Task: estimate the MACE-MPA-0+D3(BJ) (machine-learned potential) result for CdI2-type hafnium(IV) selenide (+3% biaxial strain in the (0001) plane).
Answer: min. optical phonon freq. at Γ (imag. as negative) 108.7 cm⁻¹

Q: What does HSE06@PBE give for wurtzite zinc monoselenide (+1% biaxial strain in the (0001) plane)?
A: The calculated lowest direct bandgap is 2.408 eV.
Experimentally, ZnSe (P63mc) has a band gap of 2.87 eV (at 15 K, by transmission spectroscopy, on a single crystal).

Task: estimate the GFN1-xTB (tight binding) result for Ga5P4As (Cm).
Answer: B$_{0}$ 67 GPa

Q: What does RPBE give for MnGaGe (P4/nmm)?
A: The electronic density of states near the Fermi level (within about 0.2 eV) is 0.528 states/eV per atom, the spin polarization P close to the Fermi level is 10.46 % and the highest spin moment of any atom is 2.228 Bohr magnetons.
Measurements on MnGaGe (P4/nmm) find an ordered moment of 1.66 μB (Cu2Sb type, for Mn, M(I) site).